DFT results

GGA-PBEsol predicts that rutile nickelous fluoride [P4$_2$/mnm] (uniaxially strained by +1.6% along [110], zero transverse strain) has a calculated VBM–CBM gap of 1.04 eV. Experimentally, unstrained NiF2 (P42/mnm) has a band gap of 9.0 eV.
HSE predicts that MgCd2Zn3O6 [P3m1] has a calculated VBM–CBM gap of 1.44 eV.
GGA-PBEsol gives Pb2SiC [Cm] a calculated VBM–CBM gap of 0.00 eV.
revPBE predicts that NaAuCl$_2$ [P4/mmm] (constrained to the NaAgCl$_2$ lattice) has a calculated VBM–CBM gap of 0.00 eV.
r²SCAN predicts that PdNiGe$_2$ [Pmn2$_1$] (uniaxial strain ∥ [001]: +4.5%) has a calculated VBM–CBM gap of 0.00 eV.
PBE0@PBE predicts that Ba2InSbSe5 [Cmc21] (+1.5% uniaxial strain along [001]) has a calculated VBM–CBM gap of 2.07 eV. Experiment gives unstrained Ba2InSbSe5 (Cmc21) a band gap of 1.92 eV (powder).
HSE06@PBE predicts that MgZnSn$_2$O$_6$ [R3] has a calculated VBM–CBM gap of 4.09 eV.
GGA-PBE gives MnFePd3Ni3 [P-4m2] (+1% uniaxial strain along [110], other dimensions held) a calculated VBM–CBM gap of 0.00 eV.
HSE gives Zr$_2$HfO$_6$ [I4/mmm] (6 GPa) a calculated VBM–CBM gap of 5.12 eV.
GGA-PBEsol gives a sheet of HfTaSn2S8 (-1.5% biaxial strain in its plane) a calculated VBM–CBM gap of 0.00 eV.
GW (G0W0 from PBE) predicts that BaSr$_2$O$_3$ [P-3m1] (uniaxial strain ∥ [0001]: -1%) has a calculated VBM–CBM gap of 4.19 eV.
PBE0@PBE predicts that B4 zinc monoxide has a calculated VBM–CBM gap of 3.17 eV. In experiments on it, the band gap is 3.3 eV (adamantine, 300 K).
B3LYP+D3(BJ)-ATM predicts that Zr4HfO10 [R-3m] has a calculated VBM–CBM gap of 5.38 eV.
GW (G0W0 from PBE) gives AlH$_3$ (aluminum trihydride) [R-3c] (-1.6% equibiaxial strain in (0001)) a calculated VBM–CBM gap of 4.33 eV. In the lab, unstrained AlH3 (R-3c) shows an optical gap of 3.72 eV (powder, UV-vis diffuse reflectance absorption edge).
DFT-LDA predicts that wurtzite mercury(II) telluride (+0.75% equibiaxial strain in (11-20)) has a calculated VBM–CBM gap of 0.00 eV. In the lab, unstrained HgTe (zincblende, F-43m) shows a band gap of 0.0 eV (298 K, zero-gap, direct).
PW91 gives ordered Zr$_{0.25}$Ti$_{0.75}$O$_2$ [C222] (+3% equibiaxial strain in (010)) a calculated VBM–CBM gap of 2.00 eV.